Calculated properties

Formula  Space group  Case  Theory  Result  lab value
SrNi2F6  Fm-3m  -  r2SCAN+U  theoretical electronic band gap 5.17 eV  -
Ne  Fm-3m  -  r2SCAN+rVV10  cell volume per atom 16.3 A^3/atom  -
tetragonal OS2SnTh  P4/nmm  -  HSE06 hybrid DFT  theoretical electronic band gap 1.43 eV  -
hexagonal Al2Gd  P63/mmc  -  DFT (PBE)  cell volume per atom 20.7 A^3/atom  -
cubic Ir7Si6U4  Im-3m  -  r2SCAN meta-GGA  heat of formation -0.86 eV per atom  -
NiAs-type IrSn  P63/mmc  -  r2SCAN meta-GGA  heat of formation -0.25 eV per atom  -
orthorhombic Br3OP  Pnma  -  r2SCAN+D4  density ρ 3.39 g/cm³  Br3OP (phase not stated): density = 3.342 g/cm³ (194 K)
tetragonal Br2Cs2GeI2  I4/mmm  -  r2SCAN+rVV10  density ρ 4.36 g/cm³; ΔE vs. competing phases -6 meV atom⁻¹; atomisation energy per atom 2.97 eV per atom  -
cattierite (CoS2)  -  -  r2SCAN+rVV10  total magnetic moment per atom 0.33 μB/atom  saturation moment per atom = 0.3033 μB (pyrite, single crystal, magnetometry)
monoclinic Au3Bi2NaRb2  P21/m  -  r2SCAN+rVV10  density ρ 8.22 g/cm³; atomisation energy per atom 2.78 eV per atom  -
trigonal GeO6PbTe  P312  -  r2SCAN meta-GGA  density ρ 6.77 g/cm³; ΔE vs. competing phases -36 meV atom⁻¹; atomisation energy per atom 4.33 eV per atom  -
rhombohedral Au2GdMn  R-3m  -  r2SCAN meta-GGA  K0 91 GPa  -
triclinic B2MnO6V  P-1  -  r2SCAN+U  total magnetic moment per atom 0.00 μB/atom  -
rhombohedral ordered CoRh2Ga0.5Al0.5  R-3m  u: 6.7, double counting: fixed, kelvin: 600  PBEsol+DMFT at 600 K with U = 6.7 eV and a fixed double counting  proportion of states on the magnetic ions at the poorer edge of the DMFT band gap, defined as 0 if the gap is absent or set by a broad band 0.0 %  -
CuNiS6  P2/m  -  r2SCAN+rVV10  cell volume per atom 17.2 A^3/atom  -
tetragonal FeO4Sr  I41/amd  -  r2SCAN+U  total magnetic moment per atom 0.00 μB/atom  -
layered perovskite LaNaO4Ti  -  -  r2SCAN meta-GGA  density ρ 4.91 g/cm³; ΔE vs. competing phases -1 meV atom⁻¹; atomisation energy per atom 6.25 eV per atom  -
cubic TiV2W  F-43m  -  r2SCAN meta-GGA  heat of formation 0.01 eV per atom  -
tetragonal AgMgPd2  I4/mmm  -  r2SCAN meta-GGA  Young's modulus (Y) 103 GPa  -
trigonal HfLuO6Sb  P-31c  -  r2SCANh  total magnetic moment per atom 0.00 μB/atom  -
TiV2Ge2  P4/mbm  -  r2SCAN meta-GGA  shear modulus μ 97 GPa; Young's modulus (Y) 245 GPa  -
orthorhombic Br4CsTi  Cmcm  -  r2SCAN+rVV10  theoretical electronic band gap 0.79 eV  -
tetragonal GaNbTe  I4/mmm  -  r2SCAN meta-GGA  cell volume per atom 22.3 A^3/atom  -
tetragonal Be2SiW2  I4/mmm  -  r2SCAN meta-GGA  cell volume per atom 12.7 A^3/atom  -